First-principles data

EAM (force field) gives AgPtZr2 (space group P4/mmm) (remark: doubtful: it relaxed to a cell whose proportions differ from the given one's by over 8%) a lowest q = 0 optical phonon frequency ν_opt (minus sign if imaginary) of 91.16 cm^-1.
hybrid DFT (HSE06) gives BaSnCl4 (space group R-3m) a calculated lowest direct bandgap of 4.833 eV.
MACE-MPA-0 (machine-learned potential) gives NaPSeTe (space group P3m1) a volume per atom of 31.4 Å³/atom.
DFT (PBEsol) predicts that MoSnInYS8 (space group I-4m2) (under 1.5 GPa) has a lattice constant a of 8.583 Å, a lattice parameter c of 7.852 Å, a crystallographic density D_x of 3.874 g/cm3, a mean NN distance of 2.344 Å, a minimum first-shell coordination distance d_min of Mo of 2.160 Å and a longest Mo–neighbour distance in the first coordination sphere of 2.160 Å.
HSE03+SOC gives AuCuO2 (space group R-3m) a calculated bandgap of 0.00 eV.
DFT (PBEsol) predicts that Mo4Co3Ni5Sn4 (space group P-43m) has a N(E) within ~0.4 eV of E_F of 1.281 states/eV per atom.
In experiments on InP (F-43m), the electronic permittivity is 9.6 (300 K) and the refractive index is 3.45 (at 918 nm). DFT (LDA) gives zinc-blende InP (space group F-43m) (remark: doubtful) a mean high-frequency relative permittivity of 12.20 and an isotropically averaged refractive index n(λ → ∞) of 3.493.
PBE+D3(BJ) predicts that BaPbSn2O6 (space group Amm2) (+0.5% biaxial strain in the (001) plane) has a CBM effective mass of 0.23 mₑ.
MACE-MPA-0 (machine-learned potential) predicts that CuNiCo (space group P3m1) has a bulk modulus of 172 GPa.
In experiments on Ta (Im-3m), the bulk modulus is 200 GPa. DFT (LDA) predicts that elemental tantalum (space group Im-3m) has a bulk modulus of 218 GPa.
As measured, NiLuSb (F-43m) has a = 6.226 Å (295 K, powder X-ray diffraction). DFT (PBE) gives MgAgAs-type NiLuSb a crystallographic density D_x of 9.580 g/cm3, a mean NN distance of 2.715 Å, a lattice constant a of 6.270 Å and a mean distance between the lutetium site and the 4 closest atoms of 2.715 Å.
SCAN gives an ultrathin sheet of NbTaPdS6 a N(E) within ~0.2 eV of E_F of 0.115 states/eV per atom.